## C2 Ta1 V1 in P4/mmm, no. 123
GGA-PBEsol results
volume per atom: 10 Å³/atom

## AgVO3 in Fd-3m
SevenNet-0+D3(BJ) (machine-learned potential) results
volume per atom: 12 Å³/atom
expt.: AgVO3 (C2/c): volume 14.08 Å³/atom (diffraction)

## Mo1 Te4 Ti1 in P2₁/m, no. 11, +3% equibiaxial strain in (001)
DFT-LDA results
volume per atom: 26 Å³/atom

## Mo1 Nb2 O6 in P4₂/mnm, no. 136, ε_[001] = -2.25%, uniaxial
PET-OMat-S (machine-learned potential) results
remark: doubtful: it relaxed to a cell whose proportions differ from the given one's by over 8%
volume per atom: 12 Å³/atom

## As1 Ga6 P2 Sb3 in Pmm2, no. 25
PBE+D4 results
volume per atom: 25 Å³/atom

## C1 Ge1 Sn2 in P4̄m2, no. 115
rev-vdW-DF2 results
remark: doubtful
volume per atom: 22 Å³/atom

## scandium aluminate (ScAlO₃) in C2/c, no. 15, pressurized to 8 GPa
GGA-PBE results
volume per atom: 9 Å³/atom
expt.: ScAlO3 (Pnma) at ambient pressure: volume 9.30 Å³/atom (293 K, diffraction)

## Hf2 Mo1 N4 W1 in C2/m, no. 12, pressurized to 4.5 GPa
PET-OMAD-S (machine-learned potential) results
volume per atom: 11 Å³/atom

## Al3 As6 Ga2 In1 in P31m, no. 157
r²SCAN results
volume per atom: 24 Å³/atom

## Cu2 Ga1 In1 O4 in P2/m, no. 10, ε_[100] = -1%, uniaxial
PET-MAD-S 1.6 (machine-learned potential) results
volume per atom: 12 Å³/atom

## Nb2 Pd3 Se8 in Pbam, no. 55
GGA-PBEsol results
volume per atom: 22 Å³/atom

## Sc2Cd3Sb4 in P-43m, at 1 GPa
PET-MAD-S 1.6 (machine-learned potential) results
volume per atom: 32 Å³/atom

## WC-type niobium mononitride
CHGNet 0.3.0 (machine-learned potential) results
volume per atom: 11 Å³/atom
expt.: volume 10.44 Å³/atom (diffraction)

## Mo1 Se1 Te1 in P3m1, no. 156
rev-vdW-DF2 results
volume per atom: 23 Å³/atom

## Ba2TiSnO6 in P4/mmm, +1.5% biaxial strain in the (001) plane
PET-OMat-S (machine-learned potential) results
volume per atom: 14 Å³/atom

## Ag3 Cu3 Sn2 in Pmm2, no. 25, +1% equibiaxial strain in (001)
PET-OMAD-S (machine-learned potential) results
volume per atom: 16 Å³/atom